Task: estimate the MACE-MPA-0 (machine-learned potential) result for PdF3 (R-3c).
Answer: volume 14.6 Å³/atom
As measured, PdF3 (R-3c) has a volume of 12.78 Å³/atom (diffraction).